Computed values

IrIn2 [No. 70] (ε_[100] = -1.5%, uniaxial) was studied in MACE-MPA-0 (machine-learned potential), where its energy relative to the unstrained cell equals 1.901 meV/atom and its uniaxial stress, positive in tension equals -2.016 GPa. Ta4IrCd3 [No. 47] was studied in DFT (r2SCAN), where its density of states within about 0.2 eV of the Fermi level equals 0.471 states/eV per atom. C32H16O6 [P21/c] was studied in r²SCAN+D3(BJ), where its lattice constant a equals 7.416 Å, its lattice constant c equals 20.84 Å, its density equals 1.530 g/cm³, its mean distance to the nearest neighbour equals 1.180 Å, its β of the conventional cell equals 102.5 ° and its shortest distance from C to its first shell of neighbours equals 1.080 Å. Within LAK, TiW2Mn [No. 129] (+2.4% (001) biaxial strain) is found to have a reflectance at 589 nm of 56.01 %, a refractive index at 589 nm of 4.090, an extinction coefficient at 589 nm of 3.359, a refractive index at 193 nm of 1.169 and an extinction coefficient at 193 nm of 2.962. Mg4HgPbSe4Te2 [No. 8] (+3% biaxial strain parallel to (010), zero out-of-plane strain) was studied in SCAN+rVV10, where its hole mass (harmonic mean over directions) equals 0.917 m_e. Within rVV10, CSe2 [No. 64] (pressurized to 0.5 GPa) is found to have a volume of 27 Å³/atom. CoPtF6 [No. 163] was studied in MACE-MPA-0 (machine-learned potential), where its lowest optical phonon at the zone centre (negative if imaginary) equals 68.48 cm⁻¹. LaCoNb2O7Br [P4/mmm] (+0.75% biaxial strain in the (001) plane) was studied in DFT (PBEsol), where its net magnetic moment equals 0.2 μB/atom. Ba2SnTe3 [C2/c] (-1.5% biaxial strain in the (001) plane) was studied in DFT (PBEsol), where its computed smallest direct gap equals 1.642 eV. C10H10At2N2Pd [No. 12] was studied in r²SCAN+SOC (remark: doubtful), where its mean electron effective mass equals 0.48 m_e. TaNbMo12 [No. 148] (+1.5% (0001) biaxial strain) was studied in hybrid DFT (HSE06), where its computed band gap equals 0.0 eV. Within DFT (r2SCAN), InGaP2 [P3m1] (+1.5% biaxial strain in the (0001) plane) is found to have a volume of 23 Å³/atom. CoPt12Li3 [No. 123] was studied in SOGGA (remark: doubtful: it includes the strain energy of another functional's geometry), where its formation energy equals -0.3 eV/atom. Within DFT (PBEsol), MoCoPd2 [No. 123] is found to have a net magnetic moment of 0.2 μB/atom. Within DFT (PBEsol), Li2CdTe2 [No. 11] is found to have a mean electron effective mass of 0.34 m_e. α-Sn [No. 227] was studied in rev-vdW-DF2, where its volume equals 36 Å³/atom. In the lab, Sn (Fd-3m) shows a volume of 34.19 Å³/atom (diffraction). Within TM, Pb2SnSiSb4 [No. 82] is found to have a formation energy of 0.1 eV/atom. Na2AgAsS4 [I-4] was studied in hybrid DFT (HSE06), where its computed band gap equals 2.4 eV. Within GFN1-xTB (tight binding), WNb2S4Se2 [No. 156] (remark: doubtful: it relaxed to a cell whose proportions differ from the given one's by over 8%) is found to have a density of states within about 0.2 eV of the Fermi level of 1.002 states/eV per atom. Within WC, Cd2Sn2SeS3 [No. 139] is found to have a density of states within about 0.2 eV of the Fermi level of 0.182 states/eV per atom. CoPd [No. 166] (pressurized to 9 GPa) was studied in DFT (r2SCAN), where its lattice constant a equals 2.625 Å, its lattice constant c equals 12.66 Å, its density equals 10.90 g/cm³ and its mean distance to the nearest neighbour equals 2.598 Å. Fe5Pt4Ni4 [No. 87] was studied in MACE-MPA-0 (machine-learned potential), where its lowest optical phonon at the zone centre (negative if imaginary) equals 77.52 cm⁻¹. Ga2AlAs3 [No. 119] (+1.2% (001) biaxial strain) was studied in GFN1-xTB (tight binding), where its volume equals 23 Å³/atom. Ti2Cu2GeSiSb2 [No. 115] (constrained to the Zr2Cu2GeSiSb2 lattice) was studied in PET-OMat-S (machine-learned potential), where its shear modulus (Hill average) equals 27.26 GPa, its Young's modulus (Hill average) equals 71.61 GPa, its elastic constant C11 equals 105.2 GPa, its elastic constant C12 equals 60.07 GPa, its elastic constant C13 equals 47.86 GPa and its elastic constant C33 equals 71.48 GPa.